With DFT (PBEsol), we obtain for orthorhombic AlOs2Sm2 (Immm, orthorhombic) a Hubbard-I promotion energy of an f electron into empty conduction states of 4.9 eV.
Calculations on MnFe2Co3 (P4/mmm) with OFR2 yield a computed band-gap energy of 0.00 eV.
Calculations on tetragonal Au2InRh (P4/mmm, tetragonal) with HSE06 hybrid DFT yield a bulk modulus calculated with the HSE06 hybrid functional of 158 GPa, an elastic shear modulus μ at the HSE06 level of 58 GPa and a modulus of elasticity (HSE06) of 154 GPa.
As measured, ClK (Fm-3m) has a cohesive energy of 3.21 eV per atom. With diffusion Monte Carlo on cohesion (with LDA's fixed nodes), we obtain for rock-salt ClK (Fm-3m, cubic) a diffusion Monte Carlo cohesive energy of 3.35 eV/atom.
With r²SCAN+rVV10, we obtain for Ca8As5Br (I-4) a density of 3.62 g/cm³, an energy above the convex hull of competing phases of -12 meV atom⁻¹ and an atomisation energy per atom of 3.98 eV/atom.
With the RPA on the bulk modulus (on r²SCAN's orbitals), we obtain for tetragonal CdIn2Sc (P4/mmm, tetragonal) a RPA bulk modulus of 72.4 GPa.
With DFT (PBEsol), we obtain for cubic AuInTi6 (Pm-3, cubic) a total magnetic moment per atom of 0.00 μ_B/atom.
With DFT (PBEsol), we obtain for tetragonal LaMn2Si2 (I4/mmm, tetragonal) a bulk modulus B of 122 GPa.
With DD-r²SCANH with spin-orbit coupling, we obtain for orthorhombic As3RbSn3 (Pnma, orthorhombic) a computed band-gap energy of 1.09 eV.
With r2SCAN meta-GGA, we obtain for Ta3Pd7Au2 (I4/mmm) a shear modulus G of 84 GPa and a modulus of elasticity of 224 GPa.
Calculations on orthorhombic AuGa (Pnma, orthorhombic) with r2SCAN meta-GGA yield a density of 12.48 g/cm³, an energy above the convex hull of competing phases of -19 meV atom⁻¹, an atomisation energy per atom of 3.35 eV/atom and a total DOS at the Fermi energy of 0.24 per eV per atom.
Calculations on monoclinic STeV (C2/m, monoclinic) with r²SCAN+rVV10 yield an E_form of -0.80 eV/atom.
With r2SCAN meta-GGA, we obtain for kagome FeSn (P6/mmm) a density of 7.89 g/cm³, an energy above the convex hull of competing phases of 69 meV atom⁻¹, an atomisation energy per atom of 3.89 eV/atom and a total DOS at the Fermi energy of 0.45 per eV per atom.
Calculations on Sr2FeN2 (P-1) with r2SCAN meta-GGA yield a bulk modulus B of 73 GPa.
Calculations on tetragonal GaNi2Pt (P4/mmm, tetragonal) with r2SCAN meta-GGA yield an E_form of -0.39 eV/atom.
With r2SCAN meta-GGA, we obtain for AgMg2AlS4 (I-42m) a shear modulus G of 21 GPa and a modulus of elasticity of 58 GPa.
With r2SCAN meta-GGA, we obtain for NbNi (R-3m) a V/N of 14.0 Å³/atom.
With r2SCAN meta-GGA, we obtain for hexagonal CoGaZr (P-62m, hexagonal) (remark: not an altermagnet) a transport spin polarization for the optimal current direction of 0.00 %, a maximum altermagnetic spin splitting of 0.00 eV and a mean altermagnetic spin-splitting energy ⟨ΔE⟩ of 0.000 eV.
Calculations on orthorhombic Al2Ru3Si4 (Cmcm, orthorhombic) with PBEsol+DMFT at 600 K with a fixed double counting, paramagnetic yield a DMFT gap in the paramagnetic phase of 0.0 eV, a m*/m_DFT from DMFT of 1.07, a coefficient of the T-linear electronic heat capacity per formula unit in DMFT of 5.3 mJ/(mol K²), a DMFT instantaneous local magnetic moment of 1.413 μ_B and a DMFT persistent local moment of 0.00 μ_B.
Calculations on NbVSi4 (P2) with r2SCAN meta-GGA yield a total magnetic moment per atom of 0.00 μ_B/atom.
Calculations on C6H4BO2Br (C2/c) with r2SCAN meta-GGA yield a total magnetic moment per atom of 0.00 μ_B/atom.
As measured, Ta0.6W0.4 (alloy, Im-3m) has a Young's modulus of 290 GPa (polycrystal, powder metallurgy, read from smoothed curve). Calculations on Ta3W2 (I4/mmm) with r2SCAN meta-GGA yield a shear modulus G of 64 GPa and a modulus of elasticity of 177 GPa.
In experiments on NZr (Fm-3m), the volume is 11.99 Å³/atom (diffraction). With DFT (PBEsol), we obtain for B1 NZr a V/N of 11.8 Å³/atom.
Calculations on monoclinic CoNbTe2 (P2_1/c, monoclinic) with r²SCAN+rVV10 yield a computed band-gap energy of 0.00 eV.
Calculations on trigonal Al4O9V2 (P-3c1, trigonal) with r²SCAN+U+rVV10 yield a total magnetic moment per atom of 0.00 μ_B/atom.
With r2SCAN meta-GGA, we obtain for Fe7Co2 (P-3m1) a V/N of 11.4 Å³/atom.
Calculations on rhombohedral Sn3SrTe4 (R-3m, rhombohedral) with r²SCAN+rVV10 yield a bulk modulus B of 44 GPa.
Calculations on orthorhombic O5SiV2 (Fddd, orthorhombic) with r²SCAN+U yield a largest site-resolved magnetic moment of 1.48 μ_B, a μ_0M_s of 0.00 T and an E(lowest non-FM order) − E(FM) of -101 meV per magnetic atom.
Calculations on hexagonal Bi2MnZr6 (P-62m, hexagonal) with r2SCAN meta-GGA yield a shear modulus G of 51 GPa and a modulus of elasticity of 132 GPa.
Calculations on Ca6Si6O17(OH)2 (P-1) with r2SCAN meta-GGA yield a shear modulus G of 48 GPa and a modulus of elasticity of 119 GPa.
With r²SCAN+U, we obtain for monoclinic Co2O7P2 (P2_1/c, monoclinic) a density of 4.09 g/cm³ and an energy above the convex hull of competing phases of -15 meV atom⁻¹.
With r²SCAN+U, we obtain for monoclinic F4MnTl (C2/c, monoclinic) a shear modulus G of 16 GPa and a modulus of elasticity of 42 GPa.